Compound & Symmetry & System & Method & Result & lab value \\
\hline
Ca$_3$Ni$_7$B$_2$ & R$\bar{3}$m, no. 166 & - & r²SCAN & shear modulus G 59 GPa; Young's modulus 151 GPa & - \\
Heusler Rh2MnSn & Fm-3m & - & r²SCAN & bulk modulus K 187 GPa & - \\
V$_2$PdC & P6$_3$/mmc, no. 194 & start: r²SCAN & G₀W₀@r²SCAN & G0W0 quasiparticle weight at the Fermi level (r2SCAN starting point) 0.66; G0W0 band narrowing at the Fermi level (r2SCAN starting point) 0.00 %; G0W0 occupied bandwidth (r2SCAN starting point) 7.49 eV & - \\
CuPS$_3$ & P4$_2$/mnm, no. 136 & - & r²SCAN+rVV10 & shear modulus G 17 GPa; Young's modulus 44 GPa & - \\
Fe$_3$B$_2$ & P4/mbm, no. 127 & - & GGA-PBEsol & computed energy band gap 0.0 eV & - \\
CaNi4O8 & R-3m & - & r²SCAN+DMFT at 600 K, paramagnetic & equal-time local moment from DMFT 1.84 μ_B; long-time local moment from DMFT 1.78 μ_B & - \\
RbK2Ag3Sb2 & R-3m & - & HSE & computed minimum direct band gap 1.64 eV; computed band gap in the presence of spin-orbit coupling 1.50 eV & - \\
YIn$_3$N$_4$(3 1 $\bar{3}$) & Cm, no. 8 & - & r²SCAN & specific surface energy 1.4 J/m^2 & - \\
sillenite Bi$_{12}$TiO$_{20}$(3 0 1) & - & - & r²SCAN & specific surface energy 0.6 J/m^2 & - \\
TmCrF$_6$ & Fm$\bar{3}$m, no. 225 & - & r²SCAN+U & mean atomic volume 16 Å³/atom & - \\
ScMgIn(21$\bar{3}$0) & P6$_3$/mmc, no. 194 & - & r²SCAN & specific surface energy 1.1 J/m^2 & - \\
ZnMnS$_2$(11$\bar{2}$0) & P3m1, no. 156 & - & r²SCAN+U & IP 6.2 eV & - \\
α-MnAs(20$\bar{2}$1) & P6$_3$/mmc, no. 194 & - & r²SCAN & work function Φ 4.7 eV & - \\
NbPtGe & Pnma, no. 62 & - & r²SCAN & crystal density 12.45 g/cm^3; energy relative to competing phases -9 meV atom⁻¹; cohesive energy per atom 5.91 eV atom⁻¹; total DOS at the Fermi energy 0.53 per eV per atom & - \\
Ca$_3$LaCr$_2$Ti$_2$O$_{12}$ & Pm, no. 6 & - & r²SCAN & mean atomic volume 11 Å³/atom & - \\
B19 MoRh & Pmma, no. 51 & - & r²SCAN & net spin moment 0.0 μB/atom & - \\
Nb4CoSi & P4/mcc & (310) surface, no spin & r²SCAN & specific surface energy 2.8 J/m^2 & - \\
FeCo$_8$(1 0 0) & I4/mmm, no. 139 & - & r²SCAN & specific surface energy 2.7 J/m^2 & - \\
FeCrO$_3$(11$\bar{2}$0) & R3c, no. 161 & - & r²SCAN & IP 5.6 eV & - \\
Kurrol's salt (NaPO3) & P21/c & - & r²SCAN & formation energy per atom -2.4 eV atom⁻¹ & (NaPO3)3 (Pnma): formation enthalpy = -873 kcal/mol (298 K) \\
spinel CuCo$_2$S$_4$ & - & - & r²SCAN+rVV10 & mean atomic volume 15 Å³/atom & volume = 15.14 Å³/atom (diffraction) \\
pyrite-type SiP2 & Pa-3 & - & r²SCAN & mean atomic volume 16 Å³/atom & volume = 15.28 Å³/atom (diffraction) \\
SrPd2In & P63/mmc & - & r²SCAN & crystal density 7.27 g/cm^3; energy relative to competing phases 13 meV atom⁻¹; cohesive energy per atom 3.79 eV atom⁻¹; total DOS at the Fermi energy 0.44 per eV per atom & - \\
Rb$_2$NiO$_2$ & I4/mmm, no. 139 & - & r²SCAN+U & formation energy per atom -1.3 eV atom⁻¹ & - \\
Mg$_2$GeO$_4$ & Fd$\bar{3}$m, no. 227 & - & r²SCANh & net spin moment 0.0 μB/atom & - \\
NaCl-type YTe & - & - & r²SCAN & mean atomic volume 29 Å³/atom & volume = 28.57 Å³/atom (diffraction) \\
Rb$_3$Ca$_2$Cl$_7$ & I4/mmm, no. 139 & - & diffusion Monte Carlo on cohesion (with LDA's fixed nodes, against r²SCAN) & diffusion Monte Carlo correction to the cohesive energy 0.04 eV atom⁻¹ & - \\
Nb$_2$CuSi$_2$ & Immm, no. 71 & - & r²SCAN+rVV10 & bulk modulus K 202 GPa & - \\
Mn$_3$PtN antiperovskite & - & - & r²SCAN & shear modulus G 86 GPa; Young's modulus 215 GPa & - \\
EuPdHg2 & Cmcm & - & r²SCAN+rVV10 & mean atomic volume 22 Å³/atom & - \\
VOF$_2$ & Cc, no. 9 & - & r²SCAN+U & bulk modulus K 27 GPa & - \\
CoNi & R$\bar{3}$m, no. 166 & - & r²SCAN & crystal density 9.22 g/cm^3; energy relative to competing phases 40 meV atom⁻¹; cohesive energy per atom 4.67 eV atom⁻¹; total DOS at the Fermi energy 1.00 per eV per atom & - \\